With r2SCAN, we obtain for hexagonal Al4SiC4 ([1-100] axis strained uniaxially by +1%) an elastic strain energy of 1.173 meV/atom and a uniaxial stress (tension positive) of 3.342 GPa.
Calculations on tetragonal ZrO2 ([100] axis strained uniaxially by +2%) with TM yield a calculated smallest direct gap of 4.122 eV. Experiment gives ZrO2 (tetragonal, P42/nmc) a smallest direct gap of 5.87 eV (film, nanostructure, 5 nm layers in Al2O3 nanolaminate, Al2O3 absorption subtracted, optical transmission and reflection).
Calculations on MgPd5As (space group P4/mmm, no. 123) with r2SCAN+D3(BJ) yield a formation enthalpy of -0.54 eV atom⁻¹.
Calculations on Ca4OS3 (space group Pmn2_1, no. 31) ([100]–[010] shear strain: +1.2%) with PBE0 yield a calculated smallest direct gap of 4.582 eV, an elastic strain energy of 0.048 meV/atom and a shearing stress (τ) of 0.050 GPa.
With HSE06, we obtain for Rh5Pb (space group R32) a V/N of 14.9 Å³ per atom.
With r2SCAN+D3(BJ)-ATM, we obtain for Sc2InAlGa2N6 (space group Pm, no. 6) an electron band mass of 0.29 m_e.
Calculations on MgZnO2 (space group Pmmn) (-1.5% biaxial strain in the (100) plane) with LDA yield a V/N of 9.0 Å³ per atom.
With HSE06, we obtain for ordered Sn0.125Si0.875 (space group Amm2, no. 38) ([001] axis strained uniaxially by +0.75%) a calculated electronic band gap of 0.72 eV.
Calculations on Sr2SiO4 (space group P2_1/m, no. 11) (under an applied pressure of 4 GPa) with r2SCAN yield a softest optical mode frequency at q = 0 (negative if unstable) of 58.56 cm⁻¹, a mean high-frequency relative permittivity of 3.007 and a zero-frequency electronic refractive index (directional average) of 1.734. Measurements on Sr2SiO4 (P21/c) at ambient pressure find a refractive index of 1.732 (at 589 nm, middle principal value, immersion).
Calculations on HgZn3Se2Te2 (space group R3m, no. 160) with SCAN+rVV10 yield a formation enthalpy of -0.44 eV atom⁻¹.
Calculations on Ti3Co2IrAl6 (space group Cmmm, no. 65) with PBEsol (remark: doubtful: it relaxed to a cell whose proportions differ from the given one's by over 8%) yield a longitudinal sound velocity vl (polycrystalline) of 6.615 km/s, a shear sound speed (polycrystalline) of 3.790 km/s and a Debye temperature derived from elastic moduli of 521.0 K.
With OFR2, we obtain for PdNiIn2 (space group Fm-3m, no. 225) a formation enthalpy of -0.30 eV atom⁻¹.
With PBEsol, we obtain for Rb3Cl2Br (space group P-3m1) a formation enthalpy of -1.95 eV atom⁻¹.
With SCAN+rVV10, we obtain for Mo2RhCo (space group Pmmm, no. 47) ([001] axis strained uniaxially by +2.4%) a density of electronic states g(E) within roughly 0.2 eV on either side of the Fermi level of 0.565 states/eV per atom and a ⟨vF⟩ of 5.045 10⁵ m/s.
With HSE06, we obtain for ordered Ta1.5Nb2.5Au (space group Amm2, no. 38) a density of electronic states g(E) within roughly 0.4 eV on either side of the Fermi level of 0.766 states/eV per atom and a ΔE_mix vs. Fmmm Ta4Au and Fmmm Nb4Au of -3.794 meV/atom.
With PBEsol, we obtain for HgHfPd (space group P4/nmm, no. 129) a formation enthalpy of -0.41 eV atom⁻¹.
Calculations on BePbGe2P4 (space group I-4, no. 82) with r2SCAN yield a softest optical mode frequency at q = 0 (negative if unstable) of 54.44 cm⁻¹.
Calculations on ScCu2 (space group P6/mmm, no. 191) with SCAN yield a density of electronic states g(E) within roughly 0.2 eV on either side of the Fermi level of 0.671 states/eV per atom and a ⟨vF⟩ of 4.829 10⁵ m/s.
With r2SCAN+SOC, we obtain for Na2CaCd2Te4 (space group C2/m, no. 12) (remark: doubtful: it includes the strain energy of another functional's geometry) a formation enthalpy of -0.99 eV atom⁻¹.
Calculations on Au2CuSi (space group P4/mmm, no. 123) with MACE-MPA-0 (machine-learned potential) yield a formation enthalpy of 0.10 eV atom⁻¹.
With PET-OMAD-S (machine-learned potential), we obtain for Ba2Zr2AsP (space group Imma, no. 74) a V/N of 31.5 Å³ per atom.
Calculations on Ti2NbIr (space group P4_2/mmc, no. 131) with PBEsol yield a density of electronic states g(E) within roughly 0.2 eV on either side of the Fermi level of 1.070 states/eV per atom, a polycrystalline shear modulus in the Voigt-Reuss-Hill approximation of 66.52 GPa, a modulus of elasticity (Hill average) of 179.8 GPa, a second-order elastic constant C11 of 310.6 GPa, a second-order elastic constant C12 of 134.7 GPa and a second-order elastic constant C13 of 143.7 GPa.
With HSE06, we obtain for Sc2HfRh2 (space group P-3m1, no. 164) a formation enthalpy of -0.91 eV atom⁻¹.
With PBEsol, we obtain for V2TaSn (space group Cmcm, no. 63) (-2.25% (001) biaxial strain, out-of-plane dimension fixed) a density of electronic states g(E) within roughly 0.2 eV on either side of the Fermi level of 0.847 states/eV per atom, an elastic strain energy of 21.09 meV/atom and a mean in-plane stress (negative in compression) of -9.995 GPa.
With PBEsol+U, we obtain for Sr2ZnO2ClBr (space group I4mm) a mean high-frequency relative permittivity of 3.895, a zero-frequency electronic refractive index (directional average) of 1.974 and a linear birefringence (e-ray index minus o-ray index) of 0.004.
Calculations on Hf3TiN4 (space group Cmmm) with LDA yield a density of electronic states g(E) within roughly 0.2 eV on either side of the Fermi level of 0.354 states/eV per atom.
Calculations on BVO4 (space group I4_1/amd, no. 141) with PET-OMAD-S (machine-learned potential) yield a second-order elastic constant C44 of 177.1 GPa, a polycrystalline Poisson's ratio ν (Hill average) of 0.251, a longitudinal sound velocity vl (polycrystalline) of 10.49 km/s, a shear sound speed (polycrystalline) of 6.049 km/s and a Debye temperature derived from elastic moduli of 1005 K.
Calculations on MoCu (space group P6_3/mmc, no. 194) with LDA yield a formation enthalpy of 1.02 eV atom⁻¹.
Calculations on InAl3P2SbAs (space group Amm2, no. 38) with SG4 (remark: without LO-TO splitting) yield a highest-frequency Γ mode without LO–TO splitting of 394 cm⁻¹.
Calculations on MgLaCu2P2 (space group P-3m1, no. 164) with PBEsol yield a formation enthalpy of -0.76 eV atom⁻¹.
With HISS, we obtain for Cu2AgZn (space group P4mm, no. 99) a calculated electronic band gap of 0.00 eV.
Calculations on MgZn3Si4As8 (space group P1, no. 1) with r2SCAN yield a calculated electronic band gap of 1.40 eV.